Calculated properties

compound  space group  functional  remark  formation energy [eV per atom]  lab value
MoTi2HfO8  Cmmm  r2SCAN  doubtful: it includes the strain energy of another functional's geometry  -3.12  -
Pb3Ge5  Pmm2  PBEsol  -  0.25  -
berlinite AlPO4  -  PBE  -  -2.62  formation enthalpy -1734 kJ/mol (hexagonal, 298.15 K)
Ag2Te  I4/mmm  r2SCAN  -  -0.05  Ag2Te (P21/c): formation enthalpy -37.2 kJ/mol (298 K)
MgGeO2  P4mm  rev-vdW-DF2  -  -1.81  -
Hf2Si3C4Ge  R3m  r2SCAN  doubtful: it includes the strain energy of another functional's geometry  -0.13  -
PbSi5C2Ge4  Cm  r2SCAN  -  0.29  -
HfSc2BaO6  P4/mmm  PBEsol  -  -2.98  -
Al2CuCoRu2  P4/mmm  PBE  -  -0.24  -
Mn3MgS4  P-4m2  SevenNet-0 (machine-learned potential)  -  -0.76  -
CoMnTe2  P-3m1  r2SCAN  doubtful: it includes the strain energy of another functional's geometry  -0.27  -
GeSnO2  Pma2  vdW-DF-cx  doubtful: it includes the strain energy of another functional's geometry  -1.25  -
PtIr3  Imm2  PET-MAD-S 1.6 (machine-learned potential)  -  0.12  -
HgSO4  F-43m  r²SCAN+rVV10  -  -0.93  HgSO4 (Pmn21): formation enthalpy -704.17 kJ/mol (298 K)
YNaC2O6  C2  PBE  -  -2.15  -
kesterite-type ZnCu2SiSe4  -  r²SCAN+D3(BJ)  doubtful: it includes the strain energy of another functional's geometry  -0.48  -
SnSiSe4  C2  PBE+D3  doubtful: it includes the strain energy of another functional's geometry  -0.27  -
NbTaHfC3  P3m1  PBEsol  -  -0.80  -
Zn10CdCa  P6/mmm  MACE-MPA-0 (machine-learned potential)  -  -0.07  -
ZnPbSSe  P3m1  PBEsol  -  -0.47  -
GeSiS4  P-4m2  SevenNet-l3i5+D3(BJ) (machine-learned potential)  -  -0.54  -
Sn3SiO8  Pmmm  PBEsol  doubtful: it includes the strain energy of another functional's geometry  -1.90  -
Co4Ru5V  P4/mmm  PBE  doubtful: it includes the strain energy of another functional's geometry  0.22  -
SrLa2TiO6  R32  PBEsol  -  -3.00  -
GeHf2N4  Pm  PET-OMat-S (machine-learned potential)  -  -1.02  -
CuGaS2  P3m1  PET-MAD-S 1.6 (machine-learned potential)  -  -0.63  -
Al2TeSe  P-6m2  LDA  doubtful: it includes the strain energy of another functional's geometry  -0.47  -
MnCaO3  P63/mmc  LDA  not the ground state  -2.56  MnCaO3 (Pnma): formation enthalpy -1238 kJ/mol (powder)
Zn7GeO8  Cm  rev-vdW-DF2  -  -1.40  -
Au6GaSb  Pmm2  PBEsol  -  -0.02  -
PtSnS2Se2  P2/m  PET-MAD-S 1.6 (machine-learned potential)  doubtful: it includes the strain energy of another functional's geometry  -0.46  -
HfMoS4  P-6m2  r²SCAN+rVV10  -  -1.27  -